First-principles data

LAK gives ScInBN3 in P-3m1 (remark: doubtful) a density of states within about 0.4 eV of the Fermi energy of 0.179 states/eV per atom. DFT-PBE gives NiAs2O6 in P-31m an atomic volume of 10 Å^3/atom. GLLB-SC predicts that Ga3AlSb4 in P3m1 has a calculated direct gap Eg,dir of 0.347 eV. PBE0@PBE gives MgZnO2 in P3m1 a calculated direct gap Eg,dir of 4.341 eV. Measurements on MgZnO2 (alloy, P63mc) find a band gap of 4.5 eV (film). DFT-PBE predicts that Nd2NiP2 in Cmc2_1 has an atomic volume of 21 Å^3/atom. DFT-PBE predicts that hexagonal La2O3 has a minimum optical phonon frequency ω_min at the Γ point (imaginary modes negative) of 97.68 cm-1 and a one-third of the trace of the high-frequency dielectric tensor of 4.754. As measured, La2O3 (P-3m1) has an electronic permittivity of 4 (refractive index squared). DFT (r2SCAN) gives NaSnSb in P6_3mc a C33 of 29.94 GPa, a C44 of 12.99 GPa, a VRH Poisson's ratio of 0.249, an isotropic aggregate VP of 3.189 km s⁻¹, a polycrystalline transverse sound velocity of 1.843 km s⁻¹ and a θD^el of 192.4 K. DFT-PBE predicts that a sheet of SnPtSe4 (on the lattice of SnPtS4) has a calculated bandgap energy of 0.6 eV. DFT-PBE predicts that Cs2MnFeS4 in Imm2 (ε_biax = -3% in the (001) plane) (remark: not the ground state) has a magnetic moment per atom of 0.5 μB per atom. HSE06@PBE predicts that Al3P2As in P3m1 (-2.4% biaxial strain in the (0001) plane) has a calculated direct gap Eg,dir of 3.137 eV. DFT-PBE gives LaLuAl2O6 in Fm-3m a calculated bandgap energy of 3.3 eV. TPSS predicts that Cs3SbAsI9 in P3m1 has an atomic volume of 48 Å^3/atom. DFT-PBEsol predicts that KCdI3 in Pm-3m has a density of states within about 0.2 eV of the Fermi energy of 0.366 states/eV per atom. DFT-PBEsol predicts that B2 RbBr has an electron effective mass m* of 0.31 m_0. rev-vdW-DF2 gives SnReSe4 in P-3m1 (at p = 0.5 GPa) a volumetric change of -1.314 %. rev-vdW-DF2 predicts that BSb in Fmm2 has an atomic volume of 23 Å^3/atom. revTPSS gives TaOsMgZn in P4mm (at 8 GPa) a density of states within about 0.2 eV of the Fermi energy of 0.459 states/eV per atom and an average vF of 4.440 10⁵ m/s. PBE+D4 gives B4N3P in Imm2 a formation energy of -0.5 eV/atom. DFT (r2SCAN) gives FePdB2 in I-4m2 a magnetic moment per atom of 0.4 μB per atom. DFT-PBEsol gives CdSbSnBr in Pmmn (-0.75% [010] uniaxial strain) a density of states within about 0.2 eV of the Fermi energy of 0.274 states/eV per atom, an E_strain of 0.123 meV/atom and a tension-positive uniaxial stress of -0.172 GPa. DFT-PBEsol predicts that Fe4N in Pm-3m has a max. atomic spin moment ms of 2.945 μB, a VRH Poisson's ratio of 0.326, an isotropic aggregate VP of 5.638 km s⁻¹, a polycrystalline transverse sound velocity of 2.863 km s⁻¹ and a θD^el of 441.5 K. Measurements on it find an ordered moment of 2 μB (for Fe, face-centre site next to N, approximate). DFT-PBEsol predicts that YSc3AlInN6 in Pmm2 (+0.8% uniaxial strain along [100]) has an atomic volume of 12 Å^3/atom. hybrid DFT (HSE06) predicts that GeSiO4 in F-43m (on the lattice of ZrSiO4) has a calculated direct gap Eg,dir of 3.276 eV. DFT (r2SCAN) gives CaAgAs in P6_3/mmc an atomic volume of 22 Å^3/atom. Measurements on CaAgAs (P-62m) find a volume of 21.32 Å³/atom (diffraction).